{"formula": "NaLaPb2O6", "sg": "I-42m", "xc": "DFT-PBEsol", "volumetric mass density [g/cm³]": 7.742, "mean NN distance [Å]": 2.235, "unit-cell edge length a [Å]": 5.792, "length of lattice vector c [Å]": 8.596, "Pb-site bond length averaged over the 6 nearest neighbours [Å]": 2.156}
{"formula": "KZnF₃ fluoroperovskite", "case": "under uniaxial strain of -0.8% in the [001] direction", "xc": "DFT-PBE", "volumetric mass density [g/cm³]": 3.825, "mean NN distance [Å]": 2.228, "min. F–1NN distance [Å]": 2.047, "longest F bond length in the first coordination shell [Å]": 2.069, "avg. transverse strain εT [%]": 0.237, "lab value": "unstrained KZnF3 (perovskite, Pm-3m): density 4.02 g/cm³"}
{"formula": "cubic CsGeCl₃", "xc": "DFT-r2SCAN", "volumetric mass density [g/cm³]": 3.546, "mean NN distance [Å]": 2.851, "unit-cell edge length a [Å]": 5.266, "Cl-site bond length averaged over the 2 nearest neighbours [Å]": 2.633, "lab value": "a = 5.475 Å (cubic, 448 K); CsGeCl3 (hexagonal): density 3.15 g/cm³ (298 K)"}
{"formula": "trigonal Te", "sg": "#154", "xc": "PBE+D3(BJ)", "volumetric mass density [g/cm³]": 6.593, "mean NN distance [Å]": 2.913, "unit-cell edge length a [Å]": 4.320, "length of lattice vector c [Å]": 5.965, "minimum nearest-neighbour distance for Te [Å]": 2.913, "lab value": "density 6.25 g/cm³ (hexagonal chains, 298 K), a = 4.45, c = 5.88 Å (A8)"}
{"formula": "trigonal N2 Ta1 V1", "sg": "#164", "xc": "DFT-PBEsol", "volumetric mass density [g/cm³]": 11.21, "mean NN distance [Å]": 2.117, "unit-cell edge length a [Å]": 2.830, "length of lattice vector c [Å]": 5.552, "Ta-site bond length averaged over the 6 nearest neighbours [Å]": 2.201}
{"formula": "tetragonal Bi2 K3 O9 Sb1", "sg": "#123", "xc": "DFT-PBEsol", "volumetric mass density [g/cm³]": 6.259, "mean NN distance [Å]": 2.214, "unit-cell edge length a [Å]": 4.136, "length of lattice vector c [Å]": 12.42, "Sb-site bond length averaged over the 6 nearest neighbours [Å]": 2.030}
{"formula": "rhombohedral Bi1 Li1 O3", "sg": "#161", "xc": "DFT-PBEsol", "volumetric mass density [g/cm³]": 7.532, "mean NN distance [Å]": 2.027, "unit-cell edge length a [Å]": 5.323, "length of lattice vector c [Å]": 14.23, "Bi-site bond length averaged over the 6 nearest neighbours [Å]": 2.126}
{"formula": "Ca2ZnO3", "sg": "P-6m2", "xc": "DFT-r2SCAN", "volumetric mass density [g/cm³]": 3.597, "mean NN distance [Å]": 2.211, "unit-cell edge length a [Å]": 3.870, "length of lattice vector c [Å]": 13.77, "Ca-site bond length averaged over the 5 nearest neighbours [Å]": 2.276}
{"formula": "hexagonal B2 N1 Sb1", "sg": "#187", "xc": "rev-vdW-DF2", "volumetric mass density [g/cm³]": 4.247, "mean NN distance [Å]": 1.940, "unit-cell edge length a [Å]": 3.361, "Sb-site bond length averaged over the 3 nearest neighbours [Å]": 1.940}
{"formula": "cubic Hf1 K1 La1 O6 Pb1", "sg": "#216", "xc": "DFT-PBEsol", "volumetric mass density [g/cm³]": 7.669, "unit-cell edge length a [Å]": 8.298, "Pb-site bond length averaged over the 6 nearest neighbours [Å]": 2.109}
{"formula": "Zn3HgTe4", "sg": "Amm2", "case": "Ima2 order", "xc": "DFT-PBEsol", "volumetric mass density [g/cm³]": 6.379, "mean NN distance [Å]": 2.652, "unit-cell edge length a [Å]": 4.366, "b-axis lattice constant [Å]": 8.740, "length of lattice vector c [Å]": 12.38}
{"formula": "tetragonal Hf1 Mg2 O6 Zr1", "sg": "#123", "xc": "DFT-r2SCAN", "volumetric mass density [g/cm³]": 5.109, "mean NN distance [Å]": 2.196, "unit-cell edge length a [Å]": 4.068, "length of lattice vector c [Å]": 8.138, "Mg-site bond length averaged over the 12 nearest neighbours [Å]": 2.877}
{"formula": "hexagonal Al1 As3 Mn2", "sg": "#187", "xc": "DFT-PBEsol", "volumetric mass density [g/cm³]": 6.051, "mean NN distance [Å]": 2.518, "unit-cell edge length a [Å]": 3.766, "length of lattice vector c [Å]": 8.078, "Mn-site bond length averaged over the 6 nearest neighbours [Å]": 2.506}
{"formula": "tetragonal Ga2 La1 O6 Y1", "sg": "#123", "xc": "DFT-PBE", "volumetric mass density [g/cm³]": 6.602, "mean NN distance [Å]": 2.089, "unit-cell edge length a [Å]": 3.877, "length of lattice vector c [Å]": 7.750, "Ga-site bond length averaged over the 6 nearest neighbours [Å]": 1.938}
{"formula": "trigonal As2 Ga1 In2 N1", "sg": "#156", "xc": "DFT-PBEsol", "volumetric mass density [g/cm³]": 5.888, "mean NN distance [Å]": 2.291, "unit-cell edge length a [Å]": 3.926, "length of lattice vector c [Å]": 9.787, "N-site bond length averaged over the 4 nearest neighbours [Å]": 2.235}
{"formula": "RuNi", "sg": "P2/m", "xc": "DFT-PBE", "volumetric mass density [g/cm³]": 10.68, "mean NN distance [Å]": 2.544, "unit-cell edge length a [Å]": 4.455, "b-axis lattice constant [Å]": 2.613, "length of lattice vector c [Å]": 6.402, "interaxial angle β in the conventional cell [degrees]": 90.07}
{"formula": "B2 AuZn", "sg": "#221", "case": "under biaxial strain of -2% in the (001) plane", "xc": "DFT-PBE", "volumetric mass density [g/cm³]": 13.48, "mean NN distance [Å]": 2.760, "min. Zn–1NN distance [Å]": 2.760, "longest Zn bond length in the first coordination shell [Å]": 2.760, "perpendicular strain ε⊥ along the (001) normal [%]": 3.744}
{"formula": "Sn3Se4Te2", "sg": "P-3m1", "xc": "PBE+D3(BJ)", "volumetric mass density [g/cm³]": 6.339, "mean NN distance [Å]": 2.809, "unit-cell edge length a [Å]": 3.906, "length of lattice vector c [Å]": 18.38, "Sn-site bond length averaged over the 6 nearest neighbours [Å]": 2.810}
{"formula": "orthorhombic Cu2 Pb1 Se4 Sr1", "sg": "#40", "xc": "DFT-PBE", "volumetric mass density [g/cm³]": 5.881, "mean NN distance [Å]": 2.583, "unit-cell edge length a [Å]": 11.41, "b-axis lattice constant [Å]": 10.66, "length of lattice vector c [Å]": 6.856, "Pb-site bond length averaged over the 4 nearest neighbours [Å]": 2.810}
{"formula": "rhombohedral Al3 Ga1 O6", "sg": "#155", "xc": "DFT-PBEsol", "volumetric mass density [g/cm³]": 4.627, "mean NN distance [Å]": 1.870, "unit-cell edge length a [Å]": 4.832, "length of lattice vector c [Å]": 26.27}
{"formula": "orthorhombic Ge1 O4 Si1", "sg": "#18", "xc": "DFT-PBE", "volumetric mass density [g/cm³]": 5.247, "mean NN distance [Å]": 1.822, "unit-cell edge length a [Å]": 4.236, "b-axis lattice constant [Å]": 4.682, "length of lattice vector c [Å]": 5.256, "Si-site bond length averaged over the 6 nearest neighbours [Å]": 1.821}
{"formula": "orthorhombic Cd1 Hg3 Mg1 Se5", "sg": "#44", "xc": "DFT-PBEsol", "volumetric mass density [g/cm³]": 6.689, "mean NN distance [Å]": 2.624, "unit-cell edge length a [Å]": 4.321, "b-axis lattice constant [Å]": 4.321, "length of lattice vector c [Å]": 30.14, "Se-site bond length averaged over the 4 nearest neighbours [Å]": 2.634}
{"formula": "hexagonal Ni1 Si1", "sg": "#194", "case": "initialized in the NiAs-type phase", "xc": "DFT-PBE", "volumetric mass density [g/cm³]": 5.602, "mean NN distance [Å]": 2.358, "unit-cell edge length a [Å]": 3.514, "length of lattice vector c [Å]": 4.811, "minimum nearest-neighbour distance for Ni [Å]": 2.358, "lab value": "Ni1 Si1 (orthorhombic, Pnma): density 5.92 g/cm³ (theoretical density)"}
{"formula": "cubic Al1 Mn1 Pt1 Ta1", "sg": "#216", "xc": "DFT (LDA)", "volumetric mass density [g/cm³]": 13.59, "mean NN distance [Å]": 2.629, "unit-cell edge length a [Å]": 6.072, "Pt-site bond length averaged over the 8 nearest neighbours [Å]": 2.629}
{"formula": "tetragonal Co1 Ge5 Y1", "sg": "#123", "xc": "DFT-PBE", "volumetric mass density [g/cm³]": 6.693, "mean NN distance [Å]": 2.643, "unit-cell edge length a [Å]": 4.241, "length of lattice vector c [Å]": 7.049, "average distance from the Ge site to the atoms in its nearest-neighbour shell [Å]": 2.793}
{"formula": "rock salt LaP", "sg": "#225", "case": "under biaxial strain of -2.4% in the (001) plane", "xc": "DFT-PBE", "volumetric mass density [g/cm³]": 5.296, "mean NN distance [Å]": 2.954, "min. P–1NN distance [Å]": 2.954, "longest P bond length in the first coordination shell [Å]": 3.052, "perpendicular strain ε⊥ along the (001) normal [%]": 0.829, "lab value": "unstrained LaP (Fm-3m): density 5.22 g/cm³"}
{"formula": "gamma-CsPbI₃", "sg": "#62", "xc": "DFT-PBE", "volumetric mass density [g/cm³]": 4.929, "mean NN distance [Å]": 3.367, "unit-cell edge length a [Å]": 10.90, "b-axis lattice constant [Å]": 4.893, "length of lattice vector c [Å]": 18.20, "average distance from the I site to the atoms in its nearest-neighbour shell [Å]": 3.289, "lab value": "a = 8.864, b = 12.484, c = 8.578 Å (295 K, diffraction, on the paper's own axes)"}
{"formula": "3C-SiC", "case": "under uniaxial strain of +1% in the [110] direction", "xc": "DFT-PBEsol", "volumetric mass density [g/cm³]": 3.193, "mean NN distance [Å]": 1.888, "min. C–1NN distance [Å]": 1.888, "longest C bond length in the first coordination shell [Å]": 1.895, "avg. transverse strain εT [%]": -0.157, "lab value": "unstrained SiC (β (3C), F-43m): density 3.21 g/cm³ (293 K)"}
{"formula": "orthorhombic N3 Nb1 Ti2", "sg": "#71", "xc": "DFT-r2SCAN", "volumetric mass density [g/cm³]": 6.420, "mean NN distance [Å]": 2.120}
{"formula": "Sr5Si3", "sg": "I4/mcm", "xc": "DFT-PBEsol", "volumetric mass density [g/cm³]": 3.491, "mean NN distance [Å]": 3.056, "unit-cell edge length a [Å]": 7.969, "length of lattice vector c [Å]": 15.65, "average distance from the Sr site to the atoms in its nearest-neighbour shell [Å]": 3.490, "lab value": "a = 8.089, c = 15.733 Å (298 K, diffraction)"}
{"formula": "hexagonal Ca1 Cd1 Sb1", "sg": "#189", "xc": "DFT (LDA)", "volumetric mass density [g/cm³]": 5.908, "mean NN distance [Å]": 3.006, "unit-cell edge length a [Å]": 7.750, "length of lattice vector c [Å]": 4.446, "Sb-site bond length averaged over the 9 nearest neighbours [Å]": 3.101}
{"formula": "Heusler MnPd₂Ge", "sg": "#225", "case": "under biaxial strain of +1.5% in the (001) plane", "xc": "DFT-PBEsol", "volumetric mass density [g/cm³]": 9.846, "mean NN distance [Å]": 2.653, "min. Pd–1NN distance [Å]": 2.653, "longest Pd bond length in the first coordination shell [Å]": 2.653, "perpendicular strain ε⊥ along the (001) normal [%]": -2.817}